First-principles data

crystal & symmetry & case & experiment & theory & result \\
\hline
iridium ditelluride & C2/m, monoclinic & (100) slab, 10.0 Å film & IrTe2 (P-3m1): work function = 5.3 eV (single crystal, (001) face, 298 K, photoemission secondary-electron edge) & DFT-PBEsol & WF 4.76 eV \\
InAl$_2$BP$_4$ & P3m1, trigonal & (11$\bar{2}$0) slab, 5.6 Å film & - & DFT (LDA) & E$_{vac}$ − E$_{CBM}$ 4.91 eV \\
LiMg2Sn & Cm & (010) surface, 10.0 Å film & - & DFT (LDA) & WF 3.43 eV \\
ordered Sn$_{0.5}$Ge$_{0.5}$O$_2$ & I4$_1$md, tetragonal & (110) slab, 4.6 Å film & - & HSE06@PBE & E$_{vac}$ − E$_{CBM}$ 5.85 eV \\